Simulation summary

At the r²SCAN+U level, orthorhombic Cu2 Mo1 O4 (Fddd, #70) shows an enthalpy of formation of -1.27 eV/atom.

At the r2SCAN level, tetragonal Hg1 Tc1 Ti2 (P4/mmm, #123) shows a modulus of rigidity of 64 GPa and a modulus of elasticity in tension of 167 GPa.

According to r2SCAN, Sr2Ca2P2O (I4/mmm) has a density of 3.21 g/cm^3 and a cohesive energy E_c of 4.20 eV/atom.

According to r²SCAN+U, SrCu2O3 (Cmmm) has a volume of 13.2 Å^3/atom.

Experiment gives BiCuOSe (P4/nmm) a density of 8.9 g/cm³ (298 K, theoretical density from cell). According to r2SCAN, tetragonal BiCuOSe (bismuth copper oxyselenide) (P4/nmm, #129) has a density of 8.81 g/cm^3, a formation energy with respect to competing phases of -8 meV atom⁻¹ and a cohesive energy E_c of 3.61 eV/atom.

According to r2SCAN, orthorhombic N5 Na1 Ta3 (Cmcm, #63) has an enthalpy of formation of -1.17 eV/atom.

According to r2SCAN, monoclinic Hf5 N5 Zr1 (C2/m, #12) has a magnetic moment per atom of 0.00 μ_B/atom.

At the r2SCAN level, BiRuTe (P21/c) shows a magnetic moment per atom of 0.00 μ_B/atom.

Experimentally, MgWO4 (P2/c) has a band gap of 4.95 eV (77 K, excitation threshold of thermally stimulated luminescence). At the r²SCAN+rVV10 level, wolframite-type magnesium tungstate (P2/c, #13) shows a calculated electronic band gap of 3.80 eV.

According to r²SCAN+rVV10, trigonal Cl6 Li2 Sn1 (P-31m, #162) has a magnetic moment per atom of 0.00 μ_B/atom.

At the r2SCAN level, CuAu-ordered InGaP2 (P-4m2) shows a density of 4.47 g/cm^3, a formation energy with respect to competing phases of 29 meV atom⁻¹ and a cohesive energy E_c of 3.43 eV/atom.

According to r2SCAN, the (001) surface of Y2Hf2N3 (C2/m) has a γ_surf of 1.80 J m⁻².

According to r2SCAN, a (001)-oriented surface of tetragonal N5 Ti1 Zr4 (I4/m, #87) has an E_vac − E_F of 2.22 eV.

At the r2SCAN level, NiAs-type AuSn shows a magnetic moment per atom of 0.00 μ_B/atom.

At the r2SCAN level, FeCo3Ni3 (R3) shows a magnetic moment per atom of 1.46 μ_B/atom.

At the r2SCAN level, LaAsSe3 (Pna21) shows a density of 5.55 g/cm^3, a formation energy with respect to competing phases of 44 meV atom⁻¹ and a cohesive energy E_c of 4.09 eV/atom.

At the HSE06 level, K2Sn2O3 (I213) shows a calculated smallest valence-to-conduction band separation at the same k-point of 1.90 eV.

According to r²SCAN+U+rVV10, Sr4CuMn2O9 (P1) has a bulk modulus B_0 of 118 GPa.

According to r2SCAN, tetrarooseveltite (bismuth arsenate) has a bulk modulus B_0 of 143 GPa.

According to r2SCAN, trigonal Cr1 Te2 Tl1 (P-3m1, #164) has a bulk modulus B_0 of 40 GPa.

At the r2SCAN level, orthorhombic Al1 Fe1 Si2 (Cmcm, #63) shows a calculated electronic band gap of 0.00 eV.

According to r2SCAN, Mn2Al5 (P63/mmc) has a density of 3.97 g/cm^3, a formation energy with respect to competing phases of 12 meV atom⁻¹, a cohesive energy E_c of 3.72 eV/atom and a DOS(E_F) of 0.28 per eV per atom.

According to RPBE, tetragonal C1 Ni1 Y1 (P42/mmc, #131) (compare: mixture) has an electronic band gap from the Hammer–Hansen–Nørskov (RPBE) functional of 0.00 eV.

According to the RPA on formation and cohesion (on r²SCAN's orbitals), CsCl-type MgPd (Pm-3m) has an E_coh (RPA) of 3.21 eV/atom and a RPA formation energy of -0.74 eV/atom.